First-principles data

HSE gives FeGaO4 in I41md, tetragonal a calculated smallest direct gap of 1.216 eV and a largest spin moment on one atom of 2.624 μB.

r²SCAN+rVV10 gives alpha-molybdic anhydride ((010) biaxial strain, ε = +2.4%) a calculated smallest direct gap of 3.372 eV. In experiments on MoO3 (orthorhombic alpha-MoO3, Pnma), the smallest direct gap is 3.2 eV (nanostructure, diffuse reflectance spectroscopy).

HSE gives RbLiCrO4 in P31c, trigonal a calculated smallest direct gap of 4.571 eV.

HSE predicts that Cu2HgSiTe3S in Pc, monoclinic has a calculated smallest direct gap of 1.122 eV.

r²SCAN0 predicts that RbTaP2O8 in C2/m, monoclinic has a calculated smallest direct gap of 6.219 eV.

HSE predicts that In4B3P7 in Imm2 has a calculated smallest direct gap of 1.139 eV.

HSE predicts that Al3BAs3Sb in Amm2, orthorhombic (uniaxially strained by -3% along [001], zero transverse strain) has a calculated smallest direct gap of 1.398 eV, an energy relative to the unstrained cell of 8.236 meV/atom and a uniaxial stress, positive in tension of -4.052 GPa.

rVV10 predicts that C2N4O4S3 in C2/c, monoclinic (under 1.5 GPa) has a calculated smallest direct gap of 1.460 eV.